First-principles data

IrIn6Se2S (space group P1, no. 1) / HSE06 / near-Fermi-level density of states (DOS, window half-width ≈ 0.4 eV): 0.176 states/eV per atom
CsRb2I3Br6 (space group C2/m) / PBEsol / V/N: 37.3 Å³/atom
Ta3Mo4Cr (space group P4/mmm), (110) surface, 11.1 Å film / HSEsol / computed E_gap: 0.00 eV
Ti2Ta(10-11) surface (space group P6/mmm, no. 191), 9.1-Å-thick slab / PBEsol (remark: doubtful: a label or description may not fit the structure that was computed) / WF: 4.55 eV
Sn3Se3S, sheet / N12-SX / conduction band minimum below the vacuum level: 4.31 eV
IrAl3 (space group P63/mmc), Ta substituting for Ir, 12.5% Ta / PBEsol / near-Fermi-level density of states (DOS, window half-width ≈ 0.4 eV): 0.218 states/eV per atom
Cd2Hg2Mg3Zn3Se10 (space group Pm, no. 6) / PBEsol / crystal density: 5.388 g/cm^3 / mean distance to the closest neighbouring atom: 2.530 Å / lattice parameter a: 7.267 Å / b: 4.181 Å / c-axis length: 17.27 Å / β (conventional cell): 98.28 °
discandium carbide (Sc2C) (space group R-3m, no. 166), neutral scandium interstitial (Sc_i), 36-site supercell / PBEsol / near-Fermi-level density of states (DOS, window half-width ≈ 0.4 eV): 0.755 states/eV per atom
WCoGe(10-10) surface (space group P-62m, no. 189), 5.2-Å-thick slab / r2SCAN / magnetization M: 0.58 μB per atom
In2AlP3 (space group C2221), neutral P vacancy (next to 2 Al and 2 In), 24-atom cell / AK13 / computed largest energy gap near the Fermi level: 0.912 eV / computed occupied-unoccupied gap: 0.000 eV
calcium carbonate (CaCO3) (space group P-1, no. 2) / HSE06 / V/N: 12.3 Å³/atom; vs observed: volume 12.03 Å³/atom (295 K, diffraction)
Hf4C2AsS(11-20) surface (space group P-6m2, no. 187), 8.4-Å-thick slab / HSE06 / WF: 3.58 eV